Crystal  Symmetry  Case  Theory  Result  measured
rhombohedral barium chloroplatinate  R-3, no. 148  -  derived from G0W0@HSE06  one-shot GW bandgap correction ΔEg on top of HSE06 1.25 eV  -
RuSn2  I4/mcm  -  r2SCAN  magnetic moment per atom 0.00 Bohr magnetons per atom  -
cubic Ni21Ge2B6  Fm-3m, no. 225  -  r2SCAN  magnetic moment per atom 0.05 Bohr magnetons per atom  -
hexagonal LiMgP  P63mc, no. 186  -  r2SCAN  volume 18.1 Å3/atom  -
monoclinic Ba4HfTi3O12  Cm, no. 8  -  r²SCANh  magnetic moment per atom 0.00 Bohr magnetons per atom  -
cubic strontium ferrate(IV)  -  -  r²SCAN+U  ρ 5.57 g cm⁻³; energy relative to competing phases -23 meV atom⁻¹; DOS at the Fermi level 0.11 per eV per atom  density 5.488 g/cm³ (perovskite, from unit-cell volume)
orthorhombic rubidium lead trifluoride  Pna21, no. 33  -  r²SCAN+rVV10  ρ 5.71 g cm⁻³; atomization energy per atom 4.02 eV atom⁻¹  -
tetragonal gadolinium nickel borocarbide  I4/mmm, no. 139  -  r2SCAN  EFM − E_min (minimum over collinear and non-collinear orders) 0.0 meV per magnetic atom  -
monoclinic Li5AuO4  C2/m, no. 12  -  r2SCAN  volume 10.2 Å3/atom  -
trigonal KNaThF6  P-3, no. 147  -  r²SCAN+rVV10  magnetic moment per atom 0.00 Bohr magnetons per atom  -
triclinic AgTaCl7  P-1, no. 2  -  r2SCAN  formation energy per atom -1.23 eV atom⁻¹  -
rhombohedral Ti2Ni2InSb  R3m, no. 160  -  r2SCAN  volume 17.2 Å3/atom  -
Sr2Co2O5  Pmmm  -  r²SCAN linear response, Monte Carlo  T_N (linear response) 683 K  SrCoO2.5 (Ima2): Néel temperature 537 K (by differential scanning calorimetry, on a polycrystal)
triclinic LiB4F13  P1, no. 1  -  r2SCAN  volume 14.2 Å3/atom  -
(H3O)2NaAl3F12  R-3m  -  r²SCAN+rVV10  calculated minimum direct energy gap 8.17 eV  -
tetragonal LuBiO4  I-4m2, no. 119  -  HSE06  calculated minimum direct energy gap 2.88 eV; ρ 7.92 g cm⁻³  -
monoclinic Y2Be2O5  Cc, no. 9  -  r2SCAN  formation energy per atom -3.40 eV atom⁻¹  -
rhombohedral CsTlAl2O4  R3, no. 146  -  r2SCAN  formation energy per atom -2.53 eV atom⁻¹  -
tetragonal LaSeBr  P4/nmm, no. 129  -  r²SCAN+rVV10  formation energy per atom -2.27 eV atom⁻¹  -
triclinic Cs2OsO4Br2  P1, no. 1  -  r²SCAN+rVV10  formation energy per atom -1.43 eV atom⁻¹  -
cubic cobalt diantimonide  Pa-3, no. 205  -  PBE  magnetic moment per atom 0.00 Bohr magnetons per atom  -
triclinic mercurous oxide  P-1, no. 2  -  r²SCAN, on the structure from r²SCAN+rVV10  high-frequency dielectric constant calculated with r2SCAN 9.93  -
orthorhombic BaCdSiS4  I222, no. 23  -  HSEsol  volume 25.7 Å3/atom  -
orthorhombic KAgBr3  Pnma, no. 62  -  r2SCAN  volume 30.5 Å3/atom  -
trigonal Li2GeC3Br4  P-3m1, no. 164  -  r²SCAN+rVV10  formation energy per atom -0.82 eV atom⁻¹  -
trigonal RbLu2ScO5  P3m1, no. 156  -  HSE06  calculated band-gap energy 4.60 eV  -
Pt3Ga  I4/mcm  -  r2SCAN  magnetic moment per atom 0.00 Bohr magnetons per atom  -
rhombohedral Ba2Pt  R-3m, no. 166  -  r2SCAN  formation energy per atom -0.72 eV atom⁻¹  -
tetragonal Mn3Ge  I4mm, no. 107  -  r2SCAN  calculated band-gap energy 0.00 eV  Mn3Ge (phase not stated): band gap 0 eV (a metal, no gap)
rhombohedral SnI3  R-3, no. 148  -  r²SCAN+rVV10  magnetic moment per atom 0.00 Bohr magnetons per atom  -
LaCrO3  R-3c  double counting: following, kelvin: 600  PBEsol+DMFT at 600 K  DMFT magnetic-ion character of the band-edge states (lesser of the two edge values, 0 if there is no gap or a broad band defines it) 77 %; mean persistent Cr moment (DMFT) 2.9 μB  -
monoclinic Ba2MnFeO6  C2, no. 5  -  r²SCAN+U  formation energy per atom -2.35 eV atom⁻¹  -